wurtzite gallium phosphide in P63mc, hexagonal; rVV10; calculated electronic band gap 1.19 eV [experimental value: GaP (P63mc): band gap = 2.19 eV (nanostructure, film, 10 K, photoluminescence excitation)]
ScSbSe2Te, sheet, +0.5% biaxial strain in its plane; DFT-LDA (remark: without LO-TO splitting); highest phonon wavenumber at q = 0 (without LO–TO splitting) 257 cm-1
InGa2N3 in P63/mcm, hexagonal; rev-vdW-DF2 (remark: doubtful); unit-cell parameter c 7.194 Å
C40 VSi2 in P6422; r2SCAN meta-GGA; V/N 12.5 Å³ per atom [experimental value: volume = 12.82 Å³/atom (diffraction)]
wurtzite GaN in P63mc, +1.5% uniaxial strain along [11-20]; GGA-PBEsol; average lateral strain -0.372 %
SnGeS2Se2, 2D slab, uniaxial Δa/a_0 = -2%, with a the shortest lattice vector; r2SCAN meta-GGA; total energy per atom referenced to zero strain 3.721 meV/atom; uniaxial membrane stress (negative in compression) -1.566 N/m
tetragonal copper(I) sulfide, +0.5% uniaxial strain parallel to [110]; PBE0; calculated smallest direct gap 2.573 eV [experimental value: Cu2S (monoclinic low chalcocite, P21/c): smallest direct gap = 1.28 eV (nanostructure, film, UV-visible reflectance)]
FeAsS (iron arsenic sulfide) in P21/c, monoclinic, under biaxial strain of -2.25% in the (001) plane; GGA-PBE; m_e* 2.12 m_0
ordered Si0.5Ge2.5P4 in Pm, monoclinic; r2SCAN meta-GGA; lattice parameter along the a axis 9.846 Å; unit-cell edge length b 3.749 Å; unit-cell parameter c 9.894 Å; D_calc 3.332 g/cm3; average nearest-neighbor distance 2.297 Å; lattice angle β of the conventional cell 119.3 deg
monoclinic zirconia in P21/c, monoclinic; DFT-LDA (remark: doubtful); directionally averaged hole effective mass (harmonic mean) 2.916 m_0
ideal beta-cristobalite silica, under biaxial strain of -1% in the (111) plane; GGA-PBEsol; lowest zone-centre optic mode frequency (negative when imaginary) -122.3 cm-1
ZnIn2S4, sheet, -1.2% biaxial strain in its plane; HSE06+D3(BJ) (remark: doubtful); IP 4.11 eV
HgInGaSe4 in Aem2, orthorhombic; GGA-PBEsol; D_calc 6.273 g/cm3; average nearest-neighbor distance 2.494 Å; lattice parameter along the a axis 8.071 Å; unit-cell edge length b 7.989 Å; unit-cell parameter c 11.51 Å; average of the 3 shortest interatomic distances from the Se site 2.573 Å
ordered AlP0.75Sb0.25 in Cm, monoclinic; PET-OMat-S (machine-learned potential) (remark: without LO-TO splitting); highest phonon wavenumber at q = 0 (without LO–TO splitting) 424 cm-1
4H-zinc sulfide, under biaxial strain of +1.6% in the (10-10) plane; PET-OMat-S+D3(BJ) (machine-learned potential); V/N 19.8 Å³ per atom [experimental value: unstrained ZnS (4-layer polytype, P63mc): volume = 19.81 Å³/atom (diffraction)]
Nb3Tl in Pm-3n; GGA-PBEsol; V/N 18.4 Å³ per atom [experimental value: volume = 18.58 Å³/atom (diffraction)]
PbSnS2 in P21/m; rev-vdW-DF2 (remark: doubtful); V/N 25.6 Å³ per atom
C in Ia-3; r2SCAN meta-GGA; D_calc 3.567 g/cm3; average nearest-neighbor distance 1.450 Å; lattice parameter along the a axis 4.473 Å; average of the 4 shortest interatomic distances from the C site 1.585 Å [experimental value: C (pyrolytic carbon): density = 2.21 g/cm³]
Pb3Si2C3 in P3m1; GGA-PBE; V/N 19.2 Å³ per atom
BiScO3 (bismuth scandate) in I4/mcm, tetragonal; GGA-PBE; V/N 13.3 Å³ per atom [experimental value: BiScO3 (C2): volume = 13.73 Å³/atom (diffraction)]
Ba2FeNbO6 in P4/mmm; DFT-LDA (remark: not the ground state); mean density of states in a window of roughly ±0.2 eV centred on E_F 0.263 states/eV per atom; spin polarisation near the Fermi level -39.12 %; maximum local spin moment 3.229 Bohr magnetons
Ga4Al4N3As5 in Pm, monoclinic; MACE-MPA-0 (machine-learned potential); E_form -0.37 eV per atom
LaAlSe3 in I-4m2, tetragonal; PET-OMat-S+D3(BJ) (machine-learned potential); V/N 29.2 Å³ per atom
InSb (indium antimonide) in Pmmn, orthorhombic; GGA-PBEsol; mean density of states in a window of roughly ±0.4 eV centred on E_F 0.565 states/eV per atom
ZrTi3O8 in C2/m; GW (G₀W₀@PBE); calculated smallest direct gap 3.373 eV
Nb2Mo2Se7Te in Pm, monoclinic; GFN1-xTB (tight binding) (remark: doubtful: it relaxed to a cell whose proportions differ from the given one's by over 8%); V/N 18.8 Å³ per atom
TiCo2Al2 in I4/mmm; PET-OMat-S (machine-learned potential); Voigt–Reuss–Hill shear modulus 71.40 GPa; modulus of elasticity (Hill average) 181.9 GPa; C11 196.7 GPa; C12 74.36 GPa; C13 123.3 GPa; C33 176.4 GPa
ordered Ge0.5Si2.5N4 in Pm, monoclinic, under biaxial strain of -1.2% in the (001) plane; GFN1-xTB (tight binding); V/N 11.4 Å³ per atom
CuAu-type NiPt, moments aligned ferromagnetically; GGA-PBEsol; mean density of states in a window of roughly ±0.4 eV centred on E_F 1.448 states/eV per atom; spin polarisation near the Fermi level -36.55 %; maximum local spin moment 0.691 Bohr magnetons [experimental value: Ni0.5Pt0.5 (alloy, Fm-3m): ordered moment = 0.28 μB (for Ni, magnetic diffuse neutron scattering)]
BaSrZr2O6 in Fm-3m, cubic; GGA-PBEsol; calculated smallest direct gap 3.192 eV
ScOs2 in P63/mmc, hexagonal; GGA-PBEsol; mean density of states in a window of roughly ±0.4 eV centred on E_F 0.888 states/eV per atom
LuYO3 in P3m1, trigonal; GGA-PBEsol; C13 105.1 GPa; C33 191.0 GPa; C44 89.30 GPa; polycrystalline Poisson's ratio ν (Hill average) 0.356; polycrystalline longitudinal elastic wave velocity v_l 5.262 km/s; aggregate shear-wave velocity V_S 2.486 km/s